{"formula": "TbCd3", "sg": "P6_3/mmc, No. 194", "xc": "r2SCAN meta-GGA", "volumetric mass density [g cm⁻³]": 8.88, "energy above the convex hull of competing phases [meV atom⁻¹]": -21, "DOS at the Fermi level [per eV per atom]": 0.47}
{"formula": "VO(PO4)", "sg": "C2/m, No. 12", "xc": "r2SCAN+rVV10", "formation energy per atom [eV/atom]": -2.43, "experiment": "VO(PO4) (phase not stated): formation enthalpy = -1658.5 kJ/mol (298 K)"}
{"formula": "Zr2Ag2Al", "sg": "I4/mmm", "xc": "r2SCAN meta-GGA", "atomic volume [A^3/atom]": 19.0}
{"formula": "NaScTi2O6", "sg": "Pc, No. 7", "xc": "r2SCAN meta-GGA", "atomic volume [A^3/atom]": 10.4}
{"formula": "Rb2SBr6", "sg": "Fm-3m, No. 225", "xc": "G0W0 from r2SCAN (with r2SCAN's spin-orbit coupling added)", "calculated lowest direct G₀W₀ quasiparticle gap including SOC [eV]": 2.86, "calculated minimum direct gap minus fundamental gap from G0W0 with spin-orbit coupling [eV]": 0.25}
{"formula": "LuYAg2S4", "sg": "Imm2", "xc": "r2SCAN+rVV10", "volumetric mass density [g cm⁻³]": 5.96, "energy above the convex hull of competing phases [meV atom⁻¹]": 20, "atomisation energy per atom [eV/atom]": 4.97}
{"formula": "cubic NaTaO3", "xc": "r2SCAN meta-GGA", "formation energy per atom [eV/atom]": -2.88, "experiment": "NaTaO3 (orthorhombic perovskite, Pnma): formation enthalpy = -1378 kJ/mol (powder, 298 K, oxide melt solution calorimetry with thermochemical cycle)"}
{"formula": "LiGa2Al2", "sg": "I4/mmm", "xc": "r2SCAN meta-GGA", "net magnetization [μB/atom]": 0.00}
{"formula": "Ti3Co3BeB2", "sg": "P-62m", "xc": "r2SCAN meta-GGA", "volumetric mass density [g cm⁻³]": 6.16, "energy above the convex hull of competing phases [meV atom⁻¹]": 28, "atomisation energy per atom [eV/atom]": 5.52, "DOS at the Fermi level [per eV per atom]": 0.37}
{"formula": "Cd2NF", "sg": "I4_1/amd, No. 141", "xc": "r2SCAN+rVV10", "net magnetization [μB/atom]": 0.00}
{"formula": "CaTl2P2", "sg": "P6_3/mmc, No. 194", "xc": "HSE06 hybrid DFT", "calculated energy band gap [eV]": 0.00}
{"formula": "PbGa2SiS6", "sg": "P1, No. 1", "xc": "r2SCAN+rVV10", "volumetric mass density [g cm⁻³]": 4.16, "energy above the convex hull of competing phases [meV atom⁻¹]": 16, "atomisation energy per atom [eV/atom]": 4.03}
{"formula": "Cs2HfCl4F2", "sg": "C2/m, No. 12", "xc": "HSE06 hybrid DFT", "calculated minimum direct band gap [eV]": 5.71}
{"formula": "vacancy-ordered double perovskite Rb2TeCl6", "sg": "Fm-3m, No. 225", "xc": "r2SCAN, of the electrons alone, at long wavelengths", "birefringence Δn": 0.000, "index of refraction": 1.821, "experiment": "refractive index = 1.867 (powder, at 589 nm, grain immersion in white light)"}
{"formula": "HoZnBiO", "sg": "P4/nmm, No. 129", "xc": "r2SCAN meta-GGA", "volumetric mass density [g cm⁻³]": 9.43, "energy above the convex hull of competing phases [meV atom⁻¹]": 118}
{"formula": "Sc2Ir6C", "sg": "Fm-3m, No. 225", "xc": "r2SCAN+rVV10", "net magnetization [μB/atom]": 0.00}